compound	space group	system	theory	remark	result	observed
tetragonal MoPt	P4/mmm, No. 123	-	MEAM (force field)	doubtful: it relaxed to a cell whose proportions differ from the given one's by over 8%	mean atomic volume 14.8 Å^3/atom	-
orthorhombic Be2Cu4SiGeSe8	Imm2, No. 44	-	optPBE-vdW	-	electronic DOS in a window of about ±0.4 eV centered on the Fermi energy 0.341 states/eV per atom; BeCu2SiSe4–BeCu2GeSe4 mixing energy (Amm2 endmembers as reference) -1.622 meV atom⁻¹	-
orthorhombic Sr2AgGa	Amm2, No. 38	K-on-Sr substitution (next to 4 Ag and 3 Ga), 1 in 12	r2SCAN	-	substitution energy 0.87 eV	-
monoclinic In5Ga2PSb6	Cm, No. 8	neutral Ga on the In site (site 1 of 5), 42-atom cell, from the pure elements	BEEF-vdW	doubtful: it includes the strain energy of another functional's geometry	formation enthalpy -0.38 eV	-
GeSb2Te4	Pbam	-	HSE06	-	computed maximum gap around the Fermi energy 0.337 eV; computed electronic gap between occupied and empty levels 0.337 eV	-
orthorhombic RbGa2F7	Cmmm, No. 65	-	rSCAN	doubtful: it includes the strain energy of another functional's geometry	enthalpy of formation -2.89 eV per atom	-
rhombohedral Bi2SbTe	R-3m, No. 166	(10-10) surface, 6.6 Å film	PBEsol	-	γ_surf 0.49 J/m2	-
monoclinic SiO2	C2, No. 5	Se-on-Si substitution (site 4 of 4), 12.5% Se	HSE06	-	computed maximum gap around the Fermi energy 5.613 eV; computed electronic gap between occupied and empty levels 5.613 eV	undoped SiO2 (amorphous, fused silica): band gap 9.0 eV (298 K)
Ca2CdAs2	Cmc21	(110) surface, 12.4 Å film	GAM	-	electron affinity χ 2.66 eV	-
hexagonal Sc3Ru3BP2	P-62m, No. 189	-	SevenNet-0 (machine-learned potential)	-	incompressibility 182 GPa	-
elpasolite Rb2NaNiF6	-	-	r2SCAN	doubtful: the run may have ended in a false, metastable or unconverged electronic or spin state	unit-cell parameter a 8.368 angstrom; volumetric mass density 4.155 g/cm^3; average nearest-neighbor distance 2.159 angstrom; minimum atomic pair distance r_min 1.912 angstrom	a = 8.37 Å (powder)
tetragonal RuCo2Al3	P4/mmm, No. 123	Pt-on-Ru substitution, 1 in 4	r2SCAN	-	electronic DOS in a window of about ±0.4 eV centered on the Fermi energy 0.371 states/eV per atom	-